Simulation summary

With HSE06+D3(BJ), we obtain for Sn3SeS5 (R3) (-0.75% uniaxial strain along [11-20]) a calculated band gap of 1.9 eV.
Calculations on RbNbSe3 (Cmc21) with HSE06 yield a calculated band gap of 0.5 eV.
Calculations on Ta2Si3C5 (P3m1, no. 156) with MS-B86bl yield a calculated band gap of 0.0 eV.
With HSE12s+SOC, we obtain for PtSb2 (Fm-3m, no. 225) a calculated band gap of 0.0 eV. In the lab, PtSb2 (pyrite, Pa-3) shows a band gap of 0.1 eV (indirect, optical absorption).
With HSE06, we obtain for MgTi2Cr (P4/mmm, no. 123) a calculated band gap of 0.0 eV.
Calculations on zircon ScVO4 with M08-SO yield a calculated band gap of 7.4 eV. In experiments on it, the optical gap is 3.49 eV (77 K, lowest band of the luminescence excitation spectrum).
With HSE12s, we obtain for Ca2AuAg (P4/mmm) a calculated band gap of 0.0 eV.
Calculations on Ag2PbSnS2Se2 (C2) with DD-r2SCANH+SOC yield a calculated band gap of 1.1 eV.
With r2SCAN+SOC, we obtain for CaIn2PbBr6 (R3) (+1.5% uniaxial strain along [0001]) a calculated band gap of 2.7 eV.
Calculations on VTa2Nb2 (P-1, no. 2) with r2SCAN yield a calculated band gap of 0.0 eV.
With HSE12s, we obtain for Zr2O (P-3m1, no. 164) a calculated band gap of 0.0 eV.
With HSE06+D3, we obtain for GeF4 (I-43m, no. 217) (at 1 GPa) a calculated band gap of 8.0 eV.
Calculations on Ni3Sn-type LaAl3 (P63/mmc, no. 194) with HSE06 yield a calculated band gap of 0.0 eV.
Calculations on InAl2P3 (Imm2) with PBE0 yield a calculated band gap of 3.0 eV.
Calculations on ZrGeO4 (Cmmm) (-0.75% biaxial strain in the (001) plane) with revTPSS yield a calculated band gap of 1.6 eV.
With HSE06, we obtain for La4Mg3Ga (R-3m, no. 166) (at 3 GPa) a calculated band gap of 0.0 eV.
With rSCAN, we obtain for MgAs2 (I4122, no. 98) a calculated band gap of 1.1 eV.
With rMS-RPBEl, we obtain for LaSc2Si3 (P4/mmm) a calculated band gap of 0.0 eV.
With rev-vdW-DF2, we obtain for AuB (I4/mmm, no. 139) a calculated band gap of 0.0 eV.
Calculations on In4GaP3Sb2 (R3m, no. 160) (at 8 GPa) with LDA yield a calculated band gap of 0.0 eV.
Calculations on LaLu3Se4F4 (Imm2) (on the lattice of LaLu3S4F4) with r2SCAN yield a calculated band gap of 2.1 eV.
Calculations on LaIrZn (P-6m2, no. 187) (+1.6% [1-100] uniaxial strain) with PBEsol yield a calculated band gap of 0.0 eV.
With LDA, we obtain for GaBP2 (P-4m2, no. 115) (uniaxial strain ∥ [001]: +1%, transverse dimensions constant) a calculated band gap of 0.3 eV.
Calculations on YZrZnCd (I4/mmm, no. 139) with HSE12s yield a calculated band gap of 0.0 eV.
With HSE12, we obtain for ZrO2 (P42/nmc) (+2% uniaxial strain along [100]) a calculated band gap of 6.1 eV. When unstrained ZrO2 (tetragonal, P42/nmc) is measured, the band gap is 5.8 eV.
Calculations on BeZn3Te4 (P-43m, no. 215) ((111) biaxial strain, ε = -0.75%) with LDA yield a calculated band gap of 1.6 eV.
Calculations on PbSn2ZnSeS3 (Cm) with PBEsol yield a calculated band gap of 0.6 eV.
With PBEsol, we obtain for MgScZr2 (P4mm, no. 99) a calculated band gap of 0.0 eV.
Calculations on RbK4CuO2Se (P4/mmm) with MGGAC yield a calculated band gap of 1.6 eV.
Calculations on Al6WO12 (R-3, no. 148) (at 6 GPa) with LDA yield a calculated band gap of 3.1 eV.
Calculations on Ga4BAs3Sb2 (R3m, no. 160) with HISS yield a calculated band gap of 0.0 eV.
With HSEsol, we obtain for Sr2CdSi (Amm2) (on the lattice of Sr2InSi) a calculated band gap of 0.0 eV.